CaEu4C3P2 (Pnma) by DFT-r2SCAN => formation energy per atom -0.78 eV per atom
triclinic F6 Li2 V1 (No. 2) by r²SCAN+rVV10 => formation energy per atom -3.19 eV per atom
orthorhombic Mg1 O3 Si1 (No. 61) by DFT-r2SCAN => formation energy per atom -3.07 eV per atom; vs experiment: formation enthalpy -1550 kJ/mol (enstatite, 298 K)
orthorhombic Ba7 Bi1 Rh2 (No. 36) by r²SCAN+rVV10 => formation energy per atom -0.40 eV per atom
orthorhombic Cs1 Fe1 Os1 Sc4 Te2 (No. 65) by DFT-r2SCAN => formation energy per atom -0.65 eV per atom
(100) monoclinic Mg2 P4 Si1 Sn1 surface (No. 7) by r²SCAN+rVV10 => specific surface energy 0.86 J/m^2
triclinic Ge8 O47 Te1 Ti16 (No. 1) by DFT-HSE06 => calculated VBM–CBM gap 3.26 eV
orthorhombic Al1 Li2 Na1 S3 (No. 62) by HSE06+D3 => calculated minimum direct band gap 5.00 eV, density 1.97 g/cm^3, energy above the convex hull of competing phases 93 meV per atom
orthorhombic Ba1 N6 W4 (No. 25) by r²SCAN+rVV10 => volume 12.5 Å^3/atom
monoclinic Al2 Cd1 P4 Si1 (No. 7) by DFT-r2SCAN => magnetic moment 0.00 μB per atom
hexagonal K3 O1 (No. 193) by r²SCAN+rVV10 => calculated VBM–CBM gap 0.00 eV
Sc4NbGe3 (I4/mcm) by DFT (LDA) => volume 17.9 Å^3/atom
monoclinic Mg2 O3 Zn1 (No. 15) by r²SCAN+rVV10 => formation energy per atom -2.55 eV per atom
hexagonal Nb4 Se26 W9 (No. 190) by r²SCAN+rVV10 => interlayer slip barrier per unit area 0.61 meV Å⁻², sliding barrier ΔE$_{slide}$ (larger value if there are two inequivalent gaps) 0.61 meV Å⁻²
tetragonal Cs1 S4 V14 (No. 123) by DFT-r2SCAN => calculated VBM–CBM gap 0.00 eV
Pt2SbTe3 (C2/m) by DFT-r2SCAN => magnetic moment 0.00 μB per atom
(001) triclinic Ag1 As2 O8 Zn2 surface (No. 2) by DFT-r2SCAN => valence band maximum below the vacuum level 7.59 eV
monoclinic Ca1 Ge2 O5 (No. 15) by r²SCAN, Reuss's bound at 300 K => r2SCAN Reuss-averaged bulk modulus at 300 K 102.2 GPa
tetragonal Al1 Li2 Nd1 O4 (No. 121) by DFT-HSE06 (remark: 4f moments left out) => magnetic moment 0.00 μB per atom
rhombohedral C2 Nb1 Sc1 (No. 166) by DFT-r2SCAN => bulk modulus B$_{0}$ 235 GPa
Cu2S (Fm-3m) by DFT-r2SCAN => volume 14.1 Å^3/atom; vs experiment: Cu2S (P43212): volume 15.02 Å³/atom (diffraction)
monoclinic Ag5 Au2 In5 O48 S12 (No. 10) by DFT-HSE06 => calculated band gap including spin-orbit coupling 1.90 eV, density 4.06 g/cm^3, energy above the convex hull of competing phases 25 meV per atom
(101) tetragonal B2 Nb2 Os1 surface (No. 128) by DFT-r2SCAN => specific surface energy 2.72 J/m^2
tetragonal As2 Au1 Ga2 In1 Te2 (No. 115) by DFT-r2SCAN => magnetic moment 0.00 μB per atom
orthorhombic Bi1 Mg2 O6 V1 (No. 63) by DD-r²SCANH with spin-orbit coupling => calculated VBM–CBM gap 5.48 eV
orthorhombic Cs1 O3 V1 (No. 57) by DFT-r2SCAN => volume 19.4 Å^3/atom; vs experiment: volume 19.11 Å³/atom (diffraction)
Ac2Si2S7 (P21/c) by DFT-HSE06 => calculated VBM–CBM gap 3.64 eV
CaAl3 (P63/mmc), (30-31) surface by r²SCAN+rVV10 => work function φ 3.37 eV
Hf3ZrC3N (Pm-3m) by DFT-r2SCAN => magnetic moment 0.00 μB per atom
tetragonal N6 Ru1 W5 (No. 139) by DFT-r2SCAN => magnetic moment 0.01 μB per atom
monoclinic La4 N4 O1 Y1 (No. 8) by r²SCAN+rVV10 => volume 17.3 Å^3/atom
Ti5TaC2N4 (Cmmm) by DFT-r2SCAN => calculated VBM–CBM gap 0.00 eV